First-principles data

rhombohedral In₂Ga₃Sb₃As₂ (R3m) by MACE-MPA-0 (machine-learned potential) -> V/N 29.9 Å³ per atom
TaAu (Pmmn) by PBEsol -> V/N 17.2 Å³ per atom
4H-silicon carbide (P6₃mc), +1% isotropic strain within the (101̄0) plane by GFN1-xTB (tight binding) -> V/N 11.5 Å³ per atom [expt.: unstrained SiC (R3m): volume = 10.34 Å³/atom (diffraction)]
Cd4STe3 (P3m1) by PBEsol+U -> V/N 31.8 Å³ per atom
rhombohedral Ga₄BSb₅ (R3m) by SevenNet-0 (machine-learned potential) -> V/N 27.2 Å³ per atom
Ta2NbWMo2 (Cmmm) by MACE-MPA-0 (machine-learned potential) -> V/N 17.0 Å³ per atom
monoclinic Cs₂ThCl₄IBr (Cm) by r²SCAN -> V/N 38.3 Å³ per atom
zinc blende magnesium telluride by LDA -> V/N 32.3 Å³ per atom [expt.: MgTe (P63mc): volume = 32.42 Å³/atom (diffraction)]
hexagonal titanium diboride by WC -> V/N 8.4 Å³ per atom [expt.: volume = 8.59 Å³/atom (diffraction)]
CdTe (P42/mnm) by r²SCAN -> V/N 37.1 Å³ per atom [expt.: CdTe (F-43m): volume = 34.01 Å³/atom (diffraction)]
tetragonal AgAlSnSe₄ (I4̄) by LDA -> V/N 25.3 Å³ per atom
orthorhombic AlB₂N₃ (Imm2), under uniaxial strain of -1% in the [010] direction by LAK -> V/N 7.3 Å³ per atom
wolframite indium tantalate by HISS+SOC -> V/N 11.9 Å³ per atom [expt.: volume = 11.98 Å³/atom (diffraction)]
monoclinic AgAuS (P2₁/m), +1% isotropic strain within the (100) plane by SevenNet-l3i5+D3(BJ) (machine-learned potential) -> V/N 22.2 Å³ per atom
monoclinic Ca₄Mg₂BiAsSb₂ (Pm) by PET-MAD-S 1.6 (machine-learned potential) -> V/N 28.8 Å³ per atom
trigonal Pd₂Tl₃ (P3̄m1), -2.4% isotropic strain within the (101̄0) plane by TM -> V/N 21.2 Å³ per atom